Simulation summary

[LDA] W2V3C5 (space group P-6m2): heat of formation = -0.17 eV per atom
[PBEsol] Rb4OBrI (space group I4mm) (remark: without LO-TO splitting): ω_max(Γ) = 248 cm-1
[PBEsol] Sb2SO6 (space group C2/c): min. optical phonon freq. at Γ (imag. as negative) = 55.96 cm-1, relative permittivity ε_r (electronic contribution, averaged over directions) = 4.777, directionally averaged long-wavelength refractive index = 2.186
[PBEsol] Al6As5Sb (space group P3m1): aggregate shear-wave velocity V_S = 3.119 km/s, Debye temperature Θ_D from the average sound velocity = 358.6 K
[HSE06+BSE] cristobalite-type GaPO4 (space group C2221): E_b (lowest direct exciton) = 1.282 eV, refractive index n at 589 nm with electron-hole interaction = 1.634 [measured: GaPO4 (quartz type, P3121): refractive index 1.603 (at 589 nm)]
[SevenNet-l3i5 (machine-learned potential)] LiSrSb (space group P-6m2): heat of formation = -0.87 eV per atom
[PBEsol] KTaO3 (space group Pm-3m), +2% uniaxial strain along [111]: V/N = 12.8 Å³/atom [measured: unstrained KTaO3 (Pm-3m): volume 12.69 Å³/atom (298 K, diffraction)]
[HSE06] LiRuF6 (space group P312), +3% biaxial strain in the (11-20) plane, other dimensions held (remark: without LO-TO splitting): ω_max(Γ) = 667 cm-1
[PBEsol] Cd2Ni3Si (space group R-3m), cell parameters taken from Mg2Ni3Si (remark: without LO-TO splitting): ω_max(Γ) = 427 cm-1
[PBEsol] Mg3ZnO4 (space group Pmm2), +3% biaxial strain in the (001) plane: min. optical phonon freq. at Γ (imag. as negative) = 110.1 cm-1, average lattice thermal conductivity at room temperature = 17.74 W/mK, isotropic average of the lattice thermal conductivity tensor at room temperature in the absence of isotopic disorder = 18.22 W/mK
[WC] Y2AgSn (space group P4/mmm) (remark: doubtful: it includes the strain energy of another functional's geometry): heat of formation = -0.57 eV per atom
[HSE06] Ba2Ta2O7 (space group Imma), cell parameters taken from Ba2Bi2O7: calculated electronic band gap = 4.32 eV
[PBEsol] V6RhGa (space group Pm-3): ν (Hill average) = 0.302, longitudinal sound velocity v_l (polycrystalline) = 6.703 km/s, aggregate shear-wave velocity V_S = 3.571 km/s, Debye temperature Θ_D from the average sound velocity = 503.7 K
[LDA] BaNbNO2 (space group P4mm): heat of formation = -2.62 eV per atom
[PBEsol] FeRh2Sn (space group I4/mmm) (remark: not the ground state): mean density of states in a window of roughly ±0.4 eV centred on E_F = 1.212 states/eV per atom, largest normal-mode wavenumber at the simulation cell's Brillouin-zone center = 233.2 cm-1, max. atomic spin moment m_s = 3.059 Bohr magnetons
[r2SCAN] Y3ScC2Te2 (space group P3m1), cell parameters taken from Y3ScC2Se2 (remark: doubtful): intrinsic resistivity at 300 K = 49.4 uOhm cm
[r2SCAN] Mg5SSeTe3 (space group R3m), +1.6% strain along the [0001] axis, no transverse cell relaxation (remark: without LO-TO splitting): ω_max(Γ) = 362 cm-1
[r2SCAN] famatinite Cu3SbS4 (space group I-42m), -1% uniaxial strain along [100] (remark: without LO-TO splitting): ω_max(Γ) = 318 cm-1 [measured: Cu3SbS4 (I-42m): highest zone-centre phonon 340 cm⁻¹ (nanostructure, micro-Raman)]
[r2SCAN] SnGe7 (space group P3m1): calculated electronic band gap = 0.00 eV [measured: SnGe7 (alloy, Fd-3m): band gap 0.44 eV (film, 295 K, micro-photoluminescence peak of the direct band-edge emission)]
[MACE-MPA-0 (machine-learned potential)] LuCo2Ge2 (space group I4/mmm), ε_[001] = -3%, uniaxial: min. optical phonon freq. at Γ (imag. as negative) = 83.73 cm-1
[r2SCAN] Si3N (space group P6322): mean density of states in a window of roughly ±0.2 eV centred on E_F = 0.411 states/eV per atom
[TM] ScAlN2 (space group I41/amd), P = 8 GPa: calculated lowest direct band-gap energy E_dir = 1.044 eV
[PET-OMAD-S (machine-learned potential)] ZrPd2Si2 (space group I4/mmm): V/N = 15.5 Å³/atom
[r2SCAN] In2GaAl2N5 (space group I-4m2): heat of formation = -0.75 eV per atom
[LDA] KAgF6 (space group R-3m), P = 1.5 GPa: V/N = 12.8 Å³/atom
[GAM] CaAu2In (space group P4/mmm): calculated electronic band gap = 0.00 eV
[PET-MAD-S 1.6 (machine-learned potential)] Ge6S5Se (space group C2/m) (remark: without LO-TO splitting): ω_max(Γ) = 207 cm-1
[WC] MgHgTe2 (space group P3m1), P = 1 GPa: V/N = 33.2 Å³/atom
[LDA] Ti2CN (space group Pnnm): mean density of states in a window of roughly ±0.2 eV centred on E_F = 0.448 states/eV per atom
[HSE06] C49 TiSi2 (space group Cmcm), ε_[001] = +3%, uniaxial: calculated electronic band gap = 0.00 eV [measured: unstrained TiSi2 (C49, Cmcm): band gap 0 eV (metallic, no gap)]
[TASK] Zn2HgPI3 (space group Pm): directionally averaged hole effective mass (harmonic mean) = 0.508 m₀
[HISS] Cu2ZnSiSe2Te2 (space group Fmm2): calculated lowest direct band-gap energy E_dir = 1.420 eV, directionally averaged hole effective mass (harmonic mean) = 0.315 m₀